First-principles data

We ran r2SCAN+rVV10 on Cs$_{3}$Sb$_{2}$I$_{6}$Cl$_{3}$ (P$\bar{3}$m1) and found that its field gradient Vzz (Sb) is -4.59 ×10²¹ V/m², its field gradient's asymmetry (Sb) is 0.00, its quadrupole coupling size (Sb) is 60.2 MHz, its highest NQR line (Sb) is 18.1 MHz, its field gradient Vzz (I) is 51.8 ×10²¹ V/m² and its field gradient's asymmetry (I) is 0.01.
We ran r2SCAN+U on BaCuRuO5 (C2/c) and found that its resistivity times mean free path along worst axis is 205 ×10⁻¹⁶ Ω m².
When C$_{22}$H$_{10}$Cl$_{4}$N$_{2}$ (P$\bar{1}$) is calculated with r2SCAN+rVV10, the field gradient Vzz (N) is -8.36 ×10²¹ V/m², the field gradient's asymmetry (N) is 0.09, the quadrupole coupling size (N) is 4.13 MHz and the highest NQR line (N) is 3.20 MHz.
We ran r2SCAN+rVV10 on C$_{9}$H$_{11}$BBrF$_{4}$FeO$_{2}$Sb (P$\bar{1}$) and found that its nearest neighbours (H–C) is 1.08 Å, its nearest neighbours (C–O) is 1.15 Å, its nearest neighbours (B–F) is 1.39 Å, its nearest neighbours (Fe–C) is 1.75 Å, its nearest neighbours (Sb–C) is 2.12 Å and its nearest neighbours (Sb–Br) is 2.54 Å.
We ran r2SCAN shifted to the HSE06 gap+SOC on BiSbI$_{6}$ (C2) and found that its refractive index at long wavelengths is 2.79, its electronic permittivity is 7.79, its refractive index at 589 nm is 3.61, its birefringence at long wavelengths is 0.108, its birefringence at 589 nm is 0.432 and its onset of direct absorption at 1 per μm is 1.84 eV.
When In$_{2}$Ag$_{3}$La$_{4}$ (C2/m) is calculated with r2SCAN, the energy of formation is -0.4 eV per atom.
When platinum(II) sulfate (PtSO$_{4}$) (Ibam) is calculated with r2SCAN+rVV10, the field gradient Vzz (S) is 2.51 ×10²¹ V/m², the field gradient's asymmetry (S) is 0.14, the quadrupole coupling size (S) is 4.22 MHz, the highest NQR line (S) is 2.12 MHz, the field gradient Vzz (O) is 14.0 ×10²¹ V/m² and the field gradient's asymmetry (O) is 0.71.
We ran r2SCAN on Ni$_{2}$Mg$_{3}$Y (C2/m) and found that its mean Bader basin volume (Y) is 18.9 Å³, its mean Bader basin volume (Mg) is 14.5 Å³ and its mean Bader basin volume (Ni) is 29.0 Å³.
When ZnBiBaF$_{7}$ (P2$_{1}$/c) is calculated with r2SCAN shifted to the HSE06 gap, the onset of direct absorption at 1 per μm is 6.78 eV, the calculated onset above band gap is 0.07 eV, the onset of direct absorption at 10 per μm is 6.87 eV, the direct absorption at 589 nm is 0.00 per μm and the efficiency of an ideal solar cell 0.5 μm thick by direct absorption is 0.0 %.
We ran HSE06 on CaSrBa$_{2}$Se$_{4}$ (P2/m) and found that its calculated band gap is 2.8 eV.
When lithium orthothiostannate (Li$_{4}$SnS$_{4}$) (Pnma) is calculated with r2SCAN, the gap slope with pressure is 0.9 meV/GPa, the calculated gap slope with log volume is -0.03 eV, the calculated least direct gap slope with log volume is -0.03 eV and the hydrostatic bulk modulus is 33.3 GPa.
We ran r2SCAN on Zn$_{3}$Ru (I4/mmm) and found that its mean Bader basin volume (Ru) is 17.7 Å³ and its mean Bader basin volume (Zn) is 12.2 Å³.
We ran r2SCAN on W$_{4}$VTa$_{3}$ (P4/mmm) and found that its states at Fermi level with spin-orbit coupling is 0.80 per eV per atom and its cohesive energy with spin-orbit coupling is 7.26 eV/atom.
When ScCuEuS$_{3}$ (Cmcm) is calculated with HSE06, the calculated least direct gap is 1.43 eV. Experiment gives it a band gap of 1.63 eV (powder, diffuse reflectance).
We ran r2SCAN on Rh$_{5}$Mg (Cmmm) and found that its field gradient Vzz (Mg) is -0.06 ×10²¹ V/m², its field gradient's asymmetry (Mg) is 0.08, its quadrupole coupling size (Mg) is 0.311 MHz and its highest NQR line (Mg) is 0.093 MHz.
When V6GaP (Pm-3) is calculated with r2SCAN, the states at the Fermi level is 1.13 per eV per atom.
When Hf2Co2Al (Cmmm) is calculated with r2SCAN, the resistivity times mean free path along worst axis is 49.9 ×10⁻¹⁶ Ω m².
When Ca2Ir2Ge (C2/c) is calculated with r2SCAN, the states at Fermi level with spin-orbit coupling is 0.17 per eV per atom.
When AlGe (Cmc2$_{1}$) is calculated with r2SCAN, the states at the Fermi level is 0.14 per eV per atom.
We ran r2SCAN on Cu2Au2Sn (P4/mbm) and found that its resistivity times mean free path along worst axis is 17.1 ×10⁻¹⁶ Ω m².
When PtLa$_{2}$Ge$_{3}$ (Pmm2) is calculated with r2SCAN, the elastic constant (C44) is 49.3 GPa, the elastic constant (C55) is 49.5 GPa and the elastic constant (C66) is 40.2 GPa.
When SrSnBi2 (P4/mmm) is calculated with r2SCAN+rVV10, the mean Bader basin volume (Sr) is 19.4 Å³, the mean Bader basin volume (Sn) is 31.6 Å³ and the mean Bader basin volume (Bi) is 35.6 Å³.
We ran r2SCAN shifted to the HSE06 gap on CdMg$_{2}$K$_{3}$H$_{9}$ (P$\bar{3}$m1) and found that its calculated onset above band gap is 2.40 eV, its onset of direct absorption at 10 per μm is 5.17 eV, its direct absorption at 589 nm is 0.00 per μm and its efficiency of an ideal solar cell 0.5 μm thick by direct absorption is 0.8 %.
We ran r2SCAN on ScMg$_{3}$S$_{4}$ (Cmmm) and found that its nearest neighbours (Mg–S) is 2.57 Å and its nearest neighbours (Sc–S) is 2.60 Å.
When ZnRuLa$_{3}$ (P$\bar{1}$) is calculated with r2SCAN, the field gradient Vzz (Ru) is -11.4 ×10²¹ V/m², the field gradient's asymmetry (Ru) is 0.64, the quadrupole coupling size (Ru) is 126 MHz, the highest NQR line (Ru) is 35.5 MHz, the field gradient Vzz (Zn) is -1.24 ×10²¹ V/m² and the field gradient's asymmetry (Zn) is 0.81.
We ran HSE06 on NiRb$_{2}$S$_{2}$ (Immm) and found that its calculated least direct gap is 3.10 eV and its calculated band gap with spin-orbit coupling is 2.64 eV.
We ran r2SCAN+rVV10 on the 237Np nuclear gamma resonance (NGR) spectrum of NpOAt (P4/nmm) and found that its isomer shift against NpAl2 (Np) is 26 mm/s.
When CuB2S4O16 (P-1) is calculated with r2SCAN shifted to the HSE06 gap, the refractive index at 589 nm (at 54° from c) is 1.56, the refractive index at 589 nm (at 18° from b) is 1.58 and the refractive index at 589 nm (at 38° from c) is 1.60.
We ran r2SCAN on AlNi$_{2}$Dy$_{2}$ (Immm) and found that its states at the Fermi level is 0.56 per eV per atom.
We ran r2SCAN on Cd$_{5}$Ac (P6/mmm) and found that its plasma frequency is 4.30 eV, its rms Fermi velocity is 7.00 ×10⁵ m/s, its resistivity times mean free path is 19.7 ×10⁻¹⁶ Ω m², its lowest plasma frequency is 4.01 eV, its highest plasma frequency is 4.82 eV and its resistivity times mean free path along best axis is 16.4 ×10⁻¹⁶ Ω m².
We ran r2SCAN on CoMn$_{3}$Ta$_{2}$ (R$\bar{3}$m) and found that its elastic constant (C11) is 342 GPa, its elastic constant (C12) is 93.0 GPa, its elastic constant (C13) is 102 GPa, its elastic constant (C33) is 400 GPa, its elastic constant (C44) is 130 GPa and its elastic constant (C14) is 18.6 GPa.
We ran r2SCAN on Ni$_{3}$Sb$_{2}$S$_{2}$ (C2/m) and found that its mean Bader charge (Ni) is 0.17 e, its mean Bader charge (Sb) is 0.38 e and its mean Bader charge (S) is -0.64 e.